Simulation summary

diamond (carbon) by r2SCAN → calculated Eg^dir 5.886 eV; vs experimental value: smallest direct gap = 7.3 eV (diamond, Γ25'v to Γ15c)
PbGe in F-43m, on the lattice of SnGe by rev-vdW-DF2 → density of states within about 0.2 eV of the Fermi energy 0.132 states/eV per atom
tetragonal AsBiGa₂ in P4̄m2, (110) biaxial strain, ε = -0.75% by AM05 → cell volume per atom 27 Å3/atom
monoclinic ordered GeS₀.₁₂₅Se₀.₈₇₅ in Pm, (001) biaxial strain, ε = -2.4% by HSE06@PBE → calculated band gap 0.7 eV
Hg5Se4Te in I-4m2, +1% uniaxial strain along [001] by MACE-MPA-0 (machine-learned potential) → strain energy per atom 0.191 meV per atom, uniaxial stress (+ tensile, − compressive) 0.193 GPa
trigonal ordered HgS₀.₅Se₀.₅ in P3m1 by PBE → cell volume per atom 29 Å3/atom
tetragonal AuMgNa₄ in I422, (110) biaxial strain, ε = -1.5% by MACE-MPA-0 (machine-learned potential) → cell volume per atom 28 Å3/atom
trigonal ordered In₀.₃₇₅Ga₀.₆₂₅Te₀.₃₇₅Se₀.₆₂₅ in P3m1, (112̄0) biaxial strain, ε = +1.6% by LDA → calculated band gap 0.0 eV
tetragonal PbTiO3 in P4mm, +1% biaxial strain in the (001) plane by PBE → cell length a 3.880 Å, cell parameter along the c axis 4.655 Å, crystal density 7.181 g/cc, mean nearest-neighbour distance 1.997 Å, minimum first-shell distance around Ti 1.745 Å, distance from Ti to its farthest first-shell neighbor 1.745 Å; vs experimental value: unstrained PbTiO3 (P4mm): density = 7.9 g/cm³ (single crystal); unstrained PbTiO3 (tetragonal perovskite, P4mm): a = 3.902, c = 4.156 Å (single crystal, 298 K, neutron diffraction)
HfTiGe2 in Cmmm, +1.5% biaxial strain in the (100) plane by PBEsol → cell volume per atom 17 Å3/atom
trigonal ordered MgCuS₁.₅Se₀.₅ in P3m1 by PBE → density of states within about 0.2 eV of the Fermi energy 0.607 states/eV per atom
hexagonal O₂WZr in P6̄, at 8 GPa by PBE → density of states within about 0.4 eV of the Fermi energy 0.547 states/eV per atom
CdO in P42/mnm by PBEsol → cell volume per atom 17 Å3/atom; vs experimental value: CdO (Fm-3m): volume = 12.95 Å³/atom (diffraction)
rhombohedral Hf₃N₄Nb in R3̄m by LDA → calculated band gap 0.0 eV
tetragonal ordered W₀.₅Mo₀.₅O₃ in P4mm by WC → calculated band gap 0.2 eV
ordered InSe₀.₅S₀.₅, free-standing 2D crystal, under an in-plane biaxial strain of -1.2% by r2SCAN (remark: doubtful) → ionization potential (IP) 6.6 eV